With DFT (r2SCAN), we obtain for monoclinic AsCa4N2PZn2 (space group Pm, #6) (on the lattice of Sr4Zn2N2AsP) a calculated Eg of 1.07 eV. Calculations on orthorhombic Ga3Hf2Si (space group Fddd, #70) with SevenNet-0 (machine-learned potential) yield a G_VRH of 28.96 GPa, a Young's modulus (Voigt–Reuss–Hill average) of 79.71 GPa, a polycrystalline Poisson's ratio ν (Hill average) of 0.376, a polycrystalline longitudinal sound velocity of 3.937 km s⁻¹, an isotropic aggregate VS of 1.754 km s⁻¹ and a Debye temperature from elastic constants of 227.1 K. Calculations on Cd2Be5S7 (space group R3m) with DFT (r2SCAN) yield an E_form of -0.98 eV/atom. Calculations on cubic CaFe3O4 (space group Pm-3m, #221) (spins up-up-down) with DFT (r2SCAN) yield a net spin moment of 0.50 Bohr magnetons per atom. With DFT (PBEsol), we obtain for CsKOsO4 (space group I-4) a V/N of 25.2 Å³ per atom. With HSE12s, we obtain for cubic CoIrMnSn (space group F-43m, #216) a net spin moment of 1.46 Bohr magnetons per atom. Calculations on CaSnTi2O6 (space group P4mm) with r2SCAN0 yield a calculated smallest direct gap of 4.426 eV. Calculations on orthorhombic CH4N2O (space group Pnma, #62) (at 6 GPa) with CHGNet 0.3.0+D3(BJ) (machine-learned potential) yield a V/N of 6.5 Å³ per atom. With GFN1-xTB (tight binding), we obtain for monoclinic MoS5Se3W2Zr (space group Pm, #6) (remark: doubtful: it relaxed to a cell whose proportions differ from the given one's by over 8%) a V/N of 18.9 Å³ per atom. With DFT (PBEsol), we obtain for rhombohedral CsLaS2 (space group R-3m, #166) (+0.8% biaxial strain in the (11-20) plane) an E(ε) − E(0) of 0.924 meV/atom and a direction-averaged in-plane stress σip (positive for tension) of 0.625 GPa. With r2SCAN+D3(BJ), we obtain for orthorhombic MgO2Sn (space group Imma, #74) a V/N of 16.3 Å³ per atom. Calculations on tetragonal Mo3Ta5 (space group P4/mmm, #123) with DFT (r2SCAN) yield a lattice parameter a of 3.232 angstrom, a unit cell dimension c of 13.00 angstrom, a ρ of 14.58 g/cm³ and an avg. NN distance rNN of 2.766 angstrom. With DFT (LDA), we obtain for monoclinic Nb2NiSb (space group P21/m, #11) (on the lattice of Nb2NiAs) a D(E) averaged from about 0.2 eV below to about 0.2 eV above EF of 0.632 states/eV per atom. With DFT (LDA), we obtain for orthorhombic germanium(II) selenide (+1.5% biaxial strain in the (001) plane) a calculated Eg of 0.79 eV. In experiments on unstrained GeSe (Pnma), the band gap is 1.0 eV (single crystal, optical absorption). With PBEsol+DMFT, we obtain for orthorhombic Pt5Ru (space group Cmmm, #65) a max. long-lived d moment (PM state) of 0.464 Bohr magnetons, a max. d-shell μ_inst of 1.661 Bohr magnetons and a quasiparticle mass renormalization of 1.124. With SevenNet-0 (machine-learned potential), we obtain for orthorhombic Cu3O6Sc (space group Cmmm, #65) a V/N of 10.5 Å³ per atom. With DFT (PBEsol), we obtain for SbGaO3 (space group R3m) (on the lattice of SbAlO3) a calculated smallest direct gap of 3.003 eV. Calculations on orthorhombic NbRu6Si5 (space group Cmmm, #65) with r2SCAN+SOC yield a D(E) averaged from about 0.4 eV below to about 0.4 eV above EF of 0.536 states/eV per atom. Calculations on orthorhombic CFeY2 (space group Immm, #71) with DFT (LDA) yield a D(E) averaged from about 0.2 eV below to about 0.2 eV above EF of 0.875 states/eV per atom, an average Fermi velocity of 2.850 10⁵ m/s, a spin polarization near EF of 8.01 % and a largest atomic spin magnetic moment of 0.570 Bohr magnetons. Calculations on rhombohedral C3CrNb3 (space group R3m, #160) (-0.75% biaxial strain in the (0001) plane) with DFT (PBEsol) yield a D(E) averaged from about 0.2 eV below to about 0.2 eV above EF of 0.286 states/eV per atom, an E(ε) − E(0) of 2.441 meV/atom and a direction-averaged in-plane stress σip (positive for tension) of -4.527 GPa. With DFT (r2SCAN), we obtain for monoclinic N6ScTi5 (space group C2/m, #12) a V/N of 9.8 Å³ per atom. With evGW0@r2SCAN, we obtain for monoclinic C2F6Te (space group P21/m, #11) a calculated Eg of 5.54 eV. With GW (G0W0 from HSE06), we obtain for monoclinic ordered NaPt2Se0.5S2.5 (space group Cm, #8) a calculated smallest direct gap of 2.197 eV. Calculations on Ti4NbMo3Fe4 (space group P2/m) (at 4 GPa) with DFT (PBEsol) yield a V/N of 14.0 Å³ per atom.